Computed values

We ran r2SCAN+D3(BJ) on δ-GaSe (#186) and found that its bulk modulus is 31 GPa. Experiment gives GaSe (P-6m2) a bulk modulus of 28.6 GPa (the Reuss average, which is a lower bound, from measured elastic constants).
When Mg₃Ti₅ (#65) is calculated with GGA-PBEsol, the bulk modulus is 82 GPa.
We ran r2SCAN+rVV10 on C4H6Te4 (P21/c) and found that its volume is 15.1 Å³ per atom.
We ran GGA-PBEsol on CsCuF6 (R-3) (remark: without LO-TO splitting) and found that its highest zone-center phonon frequency is 631 cm⁻¹.
We ran GGA-PBEsol on NbAlLu₂O₇ (#8) (remark: doubtful) and found that its mean electron effective mass is 2.69 electron masses.
When Ta5Cr (P-3m1) is calculated with r²SCAN, the volume is 17.0 Å³ per atom.
When ZrSn2S4Se2 (C2/m) (+3% biaxial strain in the (001) plane) is calculated with optB88-vdW, the energy relative to the unstrained cell is 14.48 meV/atom and the mean in-plane stress, positive in tension is 2.978 GPa.
We ran PET-OMat-S (machine-learned potential) on high quartz (SiO₂) and found that its volume is 14.0 Å³ per atom. As measured, it has a volume of 13.23 Å³/atom (diffraction).
When MgMn2B2 (I4/mmm) is calculated with TM, the density of states within about 0.2 eV of the Fermi level is 0.657 states/eV per atom, the spin polarisation near the Fermi level is 43.03 % and the largest spin moment on one atom is 0.572 μB.
When Rb2PbTe2 (Ibam) is calculated with HSE, the calculated smallest direct gap is 1.998 eV and the hole mass (harmonic mean over directions) is 1.485 m_e.
We ran HSE on NbBaAs₂ (#194) and found that its calculated band gap is 0.00 eV.
When Zn₂Cd₂STe₃ (#160) is calculated with WC, the volume is 28.3 Å³ per atom.
We ran MACE-MPA-0 (machine-learned potential) on OsLiCs₂C₆N₆ (#225) and found that its lowest optical phonon at the zone centre (negative if imaginary) is -31.91 cm⁻¹.
We ran EAM (force field) on MgTiFe4 (F-43m) (+0.5% uniaxial strain along [111]) and found that its energy relative to the unstrained cell is 0.227 meV/atom and its uniaxial stress, positive in tension is 1.029 GPa.
We ran r²SCAN on C40 CrSi₂ (#180) (-1% uniaxial strain parallel to [0001]) and found that its lattice constant a is 4.376 Å, its lattice constant c is 6.253 Å, its density is 5.196 g/cm³, its mean distance to the nearest neighbour is 2.436 Å, its shortest distance from Cr to its first shell of neighbours is 2.438 Å and its longest distance from Cr to its first shell of neighbours is 2.530 Å. When unstrained CrSi2 (C40, P6222) is measured, the density is 4910 kg/m³. When unstrained CrSi2 (hexagonal CrSi2 type, P6222) is measured, a = 4.428, c = 6.369 Å (300 K).
When Al₂GaAu₂ (#36) is calculated with HSEsol (remark: doubtful), the density of states within about 0.2 eV of the Fermi level is 0.243 states/eV per atom.